Computed values

optB88-vdW gives BaSn5 [P6/mmm] a volume per atom of 30.8 Å³ per atom.
revPBE predicts that Ba₂B₁₀O₁₇ [No. 2] (remark: it relaxed far from the starting structure) has a volume per atom of 11.7 Å³ per atom. Experimentally, it has a volume of 10.64 Å³/atom (296 K, diffraction).